Calculated properties

crystal, lab value, method, mean atomic volume [Å3/atom]
alpha-Sr3(PO4)2, volume = 12.76 Å³/atom (diffraction), DFT (r2SCAN), 12.8